| Compound | Symmetry | System | Method | Magnetic moment per atom [μ_B/atom] | measured |
|---|---|---|---|---|---|
| Fe1 Pt1 | No. 123 | on the lattice of NiFe | DFT (PBE) | 1.46 | unstrained Fe0.5Pt0.5 (alloy, Fm-3m): saturation moment per atom 1.48 μB (4.2 K, magnetization) |
| Bi2 Fe1 O6 Ru1 | No. 146 | -2% biaxial strain in the (0001) plane | DFT (PBE) | 0.39 | - |
| Hf2 N4 Ru1 Si1 | No. 47 | - | DFT (PBEsol) | 0.05 | - |
| Fe3 Y1 | No. 166 | -0.75% uniaxial strain along [0001] | DFT (PBEsol) | 1.20 | Fe3 Y1 (R-3m): net moment 1.33 μB/atom (at 2 K, by SQUID magnetometry, on a polycrystal) |